First-principles data

crystal & space group & system & theory & remark & result & observed \\
\hline
Ga$_{3}$P$_{2}$As & I$\bar{4}$m2, No. 119 & - & DFT (LDA) & - & volume per atom 20.5 A^3/atom & - \\
BiSbSeTe$_{2}$ & - & freestanding sheet & DFT-PBE & doubtful & E$_{vac}$ − E$_{VBM}$ 5.23 eV & - \\
GeSiS4 & I-4 & +2% biaxial strain in the (001) plane, other dimensions held & DFT-PBEsol & - & mean NN distance 2.156 Å; shortest Si–X distance (X in the first shell) 2.139 Å; distance from Si to its farthest first-shell neighbor 2.139 Å & - \\
BaMgIrO$_{4}$ & I4mm, No. 107 & - & DFT-PBEsol & - & density of states within about 0.2 eV of the Fermi energy 0.522 states/eV per atom; spin polarization P close to the Fermi level -40.93 %; largest on-site spin moment 0.531 μB & - \\
SrPbNb$_{2}$O$_{6}$ & P4/mmm, No. 123 & under uniaxial strain of +1% in the [001] direction & DFT-PBE & - & mean strain normal to the load axis -0.250 % & - \\
Re$_{2}$MoO$_{9}$ & P4/mmm, No. 123 & +4.5% equibiaxial strain in (110), other strain components zero & PET-OMat-S (machine-learned potential) & - & E$_{strained}$ − E$_{unstrained}$ 75.77 meV/atom; average of the two in-plane principal stresses (tension taken as positive) 15.10 GPa & - \\
ZnSiN$_{2}$ & R$\bar{3}$m, No. 166 & -3% (0001) biaxial strain & DFT-PBE & - & lowest optical-branch frequency at the BZ center (negative for an imaginary mode) 86.23 cm^-1; orientationally averaged electronic relative permittivity ε$_{r}$,∞ 6.729; orientationally averaged refractive index in the long-wavelength limit 2.594; birefringence n$_{∥}$ − n$_{⊥}$ relative to the optic axis 0.288 & ZnSiN2 (Pna21): refractive index 2.205 (film, at 676.4 nm, along c, TE max guided mode, assumed to be n_z) \\
Si$_{6}$Ge$_{5}$Sn & Cm, No. 8 & - & DFT-PBE & doubtful: the gap is so narrow that the bands may be inverted & orientationally averaged effective hole mass (harmonic average) 0.108 m0 & - \\
BaSrNb2O6 & P4/mmm & +2% biaxial strain in the (100) plane & DFT-PBE & - & density of states within about 0.2 eV of the Fermi energy 0.273 states/eV per atom; average of the two in-plane principal stresses (tension taken as positive) 6.837 GPa & - \\
TiTaMo$_{6}$ & P4/mmm, No. 123 & - & rSCAN & - & density of states within about 0.2 eV of the Fermi energy 0.547 states/eV per atom & - \\
CdZn3S4 & P3m1 & -2.4% uniaxial strain along [1-100] & DFT-PBEsol & - & orientationally averaged effective hole mass (harmonic average) 0.475 m0; E$_{strained}$ − E$_{unstrained}$ 2.885 meV/atom; stress along the uniaxial loading direction (positive for tension) -1.850 GPa & - \\
Al$_{4}$C$_{2}$Ge & R3m, No. 160 & at 2 GPa & DFT-PBE & - & density of states within about 0.2 eV of the Fermi energy 0.272 states/eV per atom & - \\
yavapaiite-type BaGeP2O8 & C2/m & -3% uniaxial strain along [100] & DFT-PBE & doubtful & orientationally averaged effective hole mass (harmonic average) 2.232 m0 & - \\
TiRuSi & Pnma, No. 62 & +1.5% shear deformation between [001] and [010] & PET-OMat-S (machine-learned potential) & - & E$_{strained}$ − E$_{unstrained}$ 0.872 meV/atom; shear stress σ$_{s}$ 1.311 GPa & - \\
InAl$_{4}$P$_{5}$ & R3m, No. 160 & under uniaxial strain of +1% in the [0001] direction & GFN1-xTB (tight binding) & - & volume per atom 22.6 A^3/atom & - \\
rocksalt CdTe & - & - & PET-OMAD-S (machine-learned potential) & - & volume per atom 26.9 A^3/atom & CdTe (F-43m): volume 34.01 Å³/atom (diffraction) \\
HfZr$_{3}$S$_{8}$ & P$\bar{4}$m2, No. 115 & - & revPBE & - & lowest optical-branch frequency at the BZ center (negative for an imaginary mode) -70.84 cm^-1 & - \\
NbVO$_{5}$ & Cm, No. 8 & -2.4% (001) biaxial strain & DFT-r2SCAN & - & conduction-band effective mass 1.83 m0 & - \\
TiNi$_{3}$ & Pm$\bar{3}$m, No. 221 & lattice parameters set to FeNi$_{3}$ values & DFT-PBE & - & magnetization M 0.00 Bohr magnetons per atom & - \\
VWTi$_{2}$O$_{8}$ & Pmmm, No. 47 & - & SevenNet-l3i5 (machine-learned potential) & doubtful: it relaxed to a cell whose proportions differ from the given one's by over 8% & lowest optical-branch frequency at the BZ center (negative for an imaginary mode) -179.9 cm^-1 & - \\
CsCl-type CsI & Pm-3m & at 4.5 GPa & DFT-r2SCAN & - & m.p. 2096 K & CsI (Pm-3m) at ambient pressure: melting point 621 °C (Tl-activated) \\
rutile NiF$_{2}$ & P4$_{2}$/mnm, No. 136 & +1% (001) biaxial strain & DFT (LDA) & doubtful; without LO-TO splitting & maximum zone-center phonon frequency (no LO-TO splitting) 446 cm^-1 & - \\
CdMnTe$_{2}$ & Cm, No. 8 & under uniaxial strain of +1.5% in the [010] direction & HSE03 & - & theoretical bandgap energy 2.04 eV & unstrained CdMnTe2 (alloy, F-43m): band gap 2.1 eV (293 K, optical absorption edge) \\
In2AuAlSb4 & P-4m2 & - & DFT-PBE & - & density 5.891 g/cc; mean NN distance 2.749 Å; cell length a 4.508 Å; unit-cell parameter c 13.05 Å; mean distance between the gold site and the 4 closest atoms 2.714 Å & - \\
Ge$_{5}$SnN$_{8}$ & R$\bar{3}$m, No. 166 & - & DFT-PBEsol & - & density 6.683 g/cc; mean NN distance 1.949 Å; cell length a 5.915 Å; unit-cell parameter c 14.61 Å; mean distance between the tin site and the 6 closest atoms 2.107 Å & - \\
rocksalt LaSb & Fm$\bar{3}$m, No. 225 & -1% (001) biaxial strain & vdW-DF2 & without LO-TO splitting & maximum zone-center phonon frequency (no LO-TO splitting) 103 cm^-1 & - \\
SnGeSi$_{2}$O$_{8}$ & Immm, No. 71 & under uniaxial strain of -2% in the [100] direction & CHGNet 0.3.0 (machine-learned potential) & - & volume per atom 9.4 A^3/atom & - \\
TiNb$_{2}$TaO$_{8}$ & Pm, No. 6 & +3.6% (010) biaxial strain & SevenNet-0 (machine-learned potential) & - & E$_{strained}$ − E$_{unstrained}$ 26.50 meV/atom; average of the two in-plane principal stresses (tension taken as positive) 9.055 GPa & - \\
SiGe & Cc, No. 9 & -3% (010) biaxial strain & Tersoff (force field) & - & volume per atom 20.3 A^3/atom & - \\
Mg2Zn2SeTe3 & Fmm2 & -1.5% uniaxial strain along [100] & DFT-r2SCAN & - & distance from Zn to its farthest first-shell neighbor 2.666 Å; mean strain normal to the load axis 0.416 % & - \\
NaFeTi$_{2}$F$_{11}$ & C2/m, No. 12 & - & PBE+U & - & volume per atom 13.4 A^3/atom & - \\
MgZnO$_{2}$ & Pmn2$_{1}$, No. 31 & under uniaxial strain of +3% in the [001] direction & DFT-PBE & - & volume per atom 12.4 A^3/atom & - \\